Computed values

crystal  symmetry  system  expt.  functional  remark  result
Cs2InCl5  P4/mmm  -  -  DFT-PBEsol  without LO-TO splitting  highest optical phonon frequency at Γ 271 1/cm
alpha-yttrium pyrosilicate  -  under uniaxial strain of -0.5% in the [001] direction  unstrained Y2Si2O7 (P-1): volume = 11.89 Å³/atom (diffraction)  PET-OMAD-S (machine-learned potential)  -  volume per atom 11.8 A^3/atom
C18H12N2S2  P-1  -  -  r²SCAN+D3(BJ)  -  hole effective mass (harmonic mean over directions) 1.526 m_0
YTa7O19 (yttrium heptatantalate)  P-6c2  ε_biax = +1.5% in the (0001) plane  -  PET-OMAD-S+D3(BJ) (machine-learned potential)  -  E_strained − E_unstrained 7.164 meV per atom; ⟨σ∥⟩ (tension positive) 6.152 GPa
ScRuZn5  P4/mmm  -2.4% biaxial strain in the (001) plane  -  DFT-r2SCAN  -  cell parameter a 4.235 Å; lattice parameter c 6.385 Å; density ρ 6.858 g/cc; average nearest-neighbor distance 2.592 Å; shortest Sc–neighbor distance in the first coordination shell 2.819 Å; maximum distance from Sc to its first-shell neighbors 3.192 Å
Zr4Ir4Si3Ge  Pm  under uniaxial strain of -1.5% in the [100] direction  -  DFT-r2SCAN  -  cell parameter a 6.481 Å; unit-cell parameter b 3.999 Å; lattice parameter c 7.463 Å; density ρ 11.08 g/cc; average nearest-neighbor distance 2.566 Å; shortest Ge–neighbor distance in the first coordination shell 2.524 Å
CsIF6 (cesium hexafluoroiodate(V))  R-3m  -  -  DFT-HSE06  -  volume per atom 21.6 A^3/atom
RbZn4As3  P4/mmm  -  a = 4.171, c = 10.355 Å (200 K, diffraction)  DFT-PBEsol  -  cell parameter a 4.134 Å; lattice parameter c 10.22 Å; density ρ 5.436 g/cc; average nearest-neighbor distance 2.645 Å; shortest As–neighbor distance in the first coordination shell 2.489 Å; maximum distance from As to its first-shell neighbors 2.623 Å
In2AsSb  P4/nmm  started as Pmmn  -  DFT-r2SCAN  -  density ρ 6.579 g/cc; average nearest-neighbor distance 2.802 Å; cell parameter a 5.742 Å; lattice parameter c 6.527 Å; minimum In–neighbor distance d_min 2.890 Å
Ba2PdNiSb2  P-6m2  -  -  DFT-r2SCAN  -  magnetic moment per atom 0.08 μ_B/atom
β-Sn  I41/amd  +1.2% uniaxial strain along [001]  unstrained Sn (I41/amd): volume = 27.05 Å³/atom (diffraction)  DFT-PBEsol  -  volume per atom 27.0 A^3/atom
SrY2Se4  P2/m  -  -  DFT-PBEsol  -  hole effective mass (harmonic mean over directions) 0.460 m_0; G_Hill 27.49 GPa; VRH-averaged elastic modulus E 68.03 GPa; Voigt-Reuss-Hill Poisson ratio ν_VRH 0.237; polycrystalline longitudinal elastic wave velocity vl 4.114 km s⁻¹
TaRuCoNi  Pmmm  -  -  SOGGA  -  magnetic moment per atom 0.21 μ_B/atom
rock-salt strontium oxide  Fm-3m  -  Poisson's ratio = 0.212 (rock salt, single crystal, 300 K, Hill average from single-crystal constants, ultrasonic pulse), longitudinal speed of sound = 5.674 km/s (300 K, Hill average of single-crystal elastic constants), transverse speed of sound = 3.43 km/s (rock salt, polycrystal), Debye temperature = 437.8 K (rock salt, 298 K, from elastic constants, Hill average of single-crystal elastic constants, ultrasonic pulse)  DFT (LDA)  -  Voigt-Reuss-Hill Poisson ratio ν_VRH 0.245; polycrystalline longitudinal elastic wave velocity vl 5.990 km s⁻¹; transverse elastic wave velocity in the polycrystal 3.480 km s⁻¹; Debye temperature from elastic wave velocities 452.9 K
MgCdCoAs2O8  P1  -  -  DFT-PBEsol  -  cell parameter a 5.276 Å; unit-cell parameter b 5.278 Å; lattice parameter c 6.783 Å; density ρ 4.762 g/cc; average nearest-neighbor distance 1.790 Å; shortest Mg–neighbor distance in the first coordination shell 1.970 Å
Co5Fe3  Cmmm  -  -  DFT-PBEsol  -  calculated E_gap 0.00 eV